Computed values

r²SCAN gives Pb2SSn2Te3 (space group P4/mmm) a computed electronic band gap of 0.0 eV.
GW (G₀W₀@r2SCAN) gives MoO3 (space group Cmcm) (-2% uniaxial strain along [100]) a computed electronic band gap of 0.7 eV. When unstrained MoO3 (orthorhombic layered, Pnma) is measured, the band gap is 3.0 eV.
LDA predicts that BaO8Sc4Sr (space group P-31m) has a computed electronic band gap of 4.2 eV.
GGA-PBEsol gives O5TaV (space group Pmc21) (+1.5% (001) biaxial strain) a computed electronic band gap of 1.6 eV.